DFT results

LiScZnP2 [P3m1] by r2SCAN meta-GGA → volume 16.8 Å^3/atom
Ca2La3Ge3 [P6_3/mcm] by DFT (PBEsol) → volume 28.2 Å^3/atom
CsIF2 [P4/mmm] by r2SCAN+rVV10 → volume 28.0 Å^3/atom
Ni(OH)2 (nickel hydroxide) [P4_12_12] by r2SCAN meta-GGA → volume 7.1 Å^3/atom; vs measured: Ni(OH)2 (P-3m1): volume = 7.80 Å³/atom (293 K, diffraction)
YAsS [C2/m] by r2SCAN meta-GGA → volume 20.8 Å^3/atom
NaSnP [P63mc] by optB86b-vdW → volume 25.4 Å^3/atom
GeBr [P-3m1] by r2SCAN+rVV10 → volume 29.8 Å^3/atom
CaMgMo2O8 [P-3m1] by r2SCAN meta-GGA → volume 14.9 Å^3/atom
Cd2IBr3 [Pm] by HSE06+D3 → volume 29.7 Å^3/atom
TiRu3B [Pm-3m] by r2SCAN meta-GGA → volume 13.1 Å^3/atom
Li3Ge4Br11 [P-1] by r2SCAN meta-GGA → volume 30.4 Å^3/atom
ThIr3B2 [P6/mmm] by r2SCAN+rVV10 → volume 13.8 Å^3/atom; vs measured: volume = 13.84 Å³/atom (diffraction)
CaNiAs [P6_3/mmc] by r2SCAN meta-GGA → volume 19.3 Å^3/atom
SrLaO2Br [Cmcm] by HSE06 hybrid DFT → volume 23.2 Å^3/atom
TaSiTe [P4/nmm] by r2SCAN+rVV10 → volume 21.0 Å^3/atom
SiHCl [Pnma] by r2SCAN+rVV10 → volume 19.5 Å^3/atom